| formula | space group | system | measured | theory | remark | result |
|---|---|---|---|---|---|---|
| orthorhombic Hf₃GeO₈ | Immm, orthorhombic | - | - | r²SCAN | - | calculated lowest direct bandgap 2.938 eV |
| epsilon-Cu3Sn | Pmmn | -2.4% biaxial strain in the (010) plane | - | MACE-MPA-0 (machine-learned potential) | - | lowest optical phonon frequency at Γ (imaginary shown as negative) 93.25 cm-1 |
| alpha-VIr | Cmmm | +1.2% uniaxial strain along [010] | - | HSE06 | - | density of electronic states g(E) within roughly 0.2 eV on either side of the Fermi level 0.149 states/eV per atom; E_strain 2.293 meV/atom; uniaxial normal stress (compression negative) 4.517 GPa |
| cubic In₂Ti₆ON | Fm3̄m, cubic | - | - | PBEsol | - | density of electronic states g(E) within roughly 0.4 eV on either side of the Fermi level 1.198 states/eV per atom; spin polarization near the Fermi level 3.61 %; highest spin moment of any atom 0.128 μB; mixing enthalpy with respect to Pm3̄m Ti₃InN and Pm3̄m Ti₃InO 3.234 meV/atom |
| Sr2CaIn3Bi6 | C2/m | +3% shear strain between [001] and [010] | - | PBEsol | without LO-TO splitting | top zone-centre optical mode 152 cm-1 |
| trigonal MoTi₅ | P3̄m1, trigonal | - | - | SevenNet-0 (machine-learned potential) | - | ΔHf -0.14 eV per atom |
| tetragonal barium disulfide | I4/mcm, tetragonal | - | BaS2 (C2/c): volume 29.04 Å³/atom (diffraction) | r²SCAN | - | average volume per atom 27.7 Å³ per atom |
| rhombohedral Ga₄HgSb₄Te | R3m, rhombohedral | uniaxial strain ε = +2% along [112̄0] | - | r²SCAN | doubtful: differences from other cells or methods may come from unequal k-meshes, smearings or other settings; without LO-TO splitting | top zone-centre optical mode 220 cm-1 |
| Nb3Al2 | P4/mbm | - | - | optB88-vdW | doubtful: it includes the strain energy of another functional's geometry | ΔHf -0.26 eV per atom |
| orthorhombic Ag₃Sb | Pmmn, orthorhombic | +0.75% biaxial strain parallel to (010) | - | LDA (VWN) | - | density of electronic states g(E) within roughly 0.2 eV on either side of the Fermi level 0.242 states/eV per atom |
| tetragonal Pd₆MgCa | P4/mmm, tetragonal | - | - | r²SCAN | - | ΔHf -0.49 eV per atom |
| cubic CdRhIrTi | F4̄3m, cubic | - | - | HSE12 | - | average volume per atom 15.2 Å³ per atom |